DFT results

Crystal	Space group	System	observed	Functional	Remark	V/N [Å³ per atom]
LiBa$_{4}$CuC$_{2}$O$_{10}$	I-42m	under uniaxial strain of +1.5% in the [100] direction	-	PBEsol	-	13.8
Ta5Ge	Cmmm	-	-	HSE06	-	17.5
Sc$_{2}$S$_{3}$	R-3c	-	-	LDA	-	20.0
LaGe5	Immm	-	-	HSE06	-	21.0
FePd$_{2}$Al$_{3}$	P-3m1	-	-	HISS	not the ground state; doubtful	14.0
Li$_{2}$HfN$_{2}$	P-3m1	-	-	PET-MAD-S 1.6 (machine-learned potential)	-	9.9
CuAu-ordered AgInSe$_{2}$	P-4m2	-	AgInSe2 (I-42d): volume = 27.00 Å³/atom (diffraction)	PET-MAD-S 1.6 (machine-learned potential)	-	27.9
In4PNSb2	R3m	-	-	LDA	-	26.4
CaCu$_{2}$As$_{2}$	I4/mmm	-	-	r²SCAN	-	17.8
TaNb$_{2}$Os$_{3}$Rh$_{6}$	C2/m	-	-	HSE06	-	14.4
ordered Ga$_{0.25}$Al$_{0.75}$N	P-4m2	(001)-plane biaxial strain: -1.2%	-	rSCAN	-	10.5
CdV$_{4}$GaC$_{2}$	P-6m2	-	-	PBEsol	-	12.2
SrMgSb	I4/mmm	at 2 gigapascals	-	SOGGA	-	27.4
CdCu$_{2}$GeTeSe$_{3}$	Cm	-	-	HSE06	-	24.7
TiPtSi	F-43m	+1% biaxial strain in the (001) plane	-	PET-MAD-S 1.6 (machine-learned potential)	-	17.0
Pd9In2Sn	P-3m1	-	-	HSE06	-	16.0
NbMo$_{2}$Al$_{9}$	Fmmm	-	-	PET-OMat-S (machine-learned potential)	-	15.4
Hf$_{2}$MoAg	P4/mmm	-	-	HSE06	-	19.2
TiAl3-type NbGa$_{3}$	-	-	volume = 15.65 Å³/atom (293 K, diffraction)	PBEsol	-	15.4
HgSe	Pnma	-	HgSe (F-43m): volume = 27.98 Å³/atom (diffraction)	LDA	-	25.0
Ga5AlN4As2	P3m1	-	-	HISS	-	14.2
SbNbO$_{4}$	Cmc2$_{1}$	(001)-plane biaxial strain: +0.8%	unstrained SbNbO4 (Pna21): volume = 13.47 Å³/atom (diffraction)	SG4	-	13.9
WRu	P4/nmm	-	-	PET-OMAD-S (machine-learned potential)	-	14.6
HfTi$_{2}$GeO$_{8}$	Cmmm	-	-	PBEsol	-	10.6
ordered Hf$_{0.5}$Ti$_{0.5}$Al	P4/mmm	-	-	HSE06	-	17.5
AgLi$_{2}$LaP$_{2}$	P-3m1	under uniaxial strain of +1.5% in the [0001] direction	-	PET-MAD-S 1.6 (machine-learned potential)	-	18.3
Ga$_{3}$Al$_{2}$As$_{4}$Sb	R3m	-	-	GFN1-xTB (tight binding)	-	24.0
TiV$_{2}$Sb	Ama2	-	-	r²SCAN	-	15.7
CsNa$_{2}$CuO$_{2}$	I4/mmm	-	-	AM05	-	17.8
MgMoN2	P63/mmc	-1% uniaxial strain along [0001]	unstrained MgMoN2 (P63/mmc): volume = 9.68 Å³/atom (298 K, diffraction)	BEEF-vdW	-	9.8
Cu$_{2}$Hg$_{2}$In$_{2}$Te$_{3}$S$_{3}$	P1	-	-	r²SCAN	-	27.2
ZnInAlS$_{4}$	I-4	-	-	r²SCAN	-	22.7